formula & symmetry & system & experiment & functional & calculated E$_{gap}$ [eV] \\
\hline
Li2TaNbO6 & R-3 & +2% uniaxial strain along [11-20] & - & PBEsol & 2.79 \\
Mg$_6$ZnO$_7$ & R-3m & +1% uniaxial strain along [11-20] & - & HSE06+D4 & 5.34 \\
Ba4GaTaO8 & C2/m & +3.6% uniaxial strain along [100], other dimensions held & - & r2SCAN & 3.55 \\
Pb$_3$Zn$_3$Sb$_2$WO$_{14}$ & P321 & - & - & r2SCAN & 2.74 \\
HfZr3Se8 & I-42m & - & - & LDA & 0.46 \\
Ti & Im-3m & - & band gap = 0 eV (β (bcc), metallic, no gap) & PW91 & 0.00 \\
BaSrHfTiO6 & Cm & +2% uniaxial strain along [001] & - & PBE0 & 4.69 \\
Mo2S3Se & P3m1 & +3.6% uniaxial strain along [11-20] & Mo2S3Se (alloy, P63/mmc): optical gap = 1.79 eV (1 layer, photoluminescence) & GW (G0W0 from PBE) & 1.01 \\
Li$_4$Cd$_2$SnGeS$_8$ & Pm & at 0.5 GPa & - & PBE & 2.21 \\
In$_3$AlAs$_4$ & Cm & - & - & GW (G0W0 from PBE) & 0.99 \\
rock-salt yttrium nitride & Fm-3m & -1.5% uniaxial strain along [110] & unstrained YN (Fm-3m): band gap = 1.5 eV & LDA & 0.00 \\
La$_2$IrAuSi$_2$ & Imm2 & +3% uniaxial strain along [100], other dimensions held & - & optB88-vdW & 0.00 \\